InYTeSe (Ima2) by SevenNet-l3i5 (machine-learned potential) → formation enthalpy -0.96 eV atom⁻¹
C49 TiSi2 (Cmcm), +2% uniaxial strain along [010], other dimensions held by DFT (LDA) → density of states N(E) averaged over approximately E$_F$ ± 0.2 eV 0.271 states/eV per atom
titanium vanadium molybdenum nitride (Ti$_2$V$_3$MoN$_6$) (P3m1), P = 10 GPa by MACE-MPA-0 (machine-learned potential) → V/N 8.9 Å^3/atom
B1 RbF by DFT-PBE → V/N 23.7 Å^3/atom; vs lab value: volume = 22.43 Å³/atom (diffraction)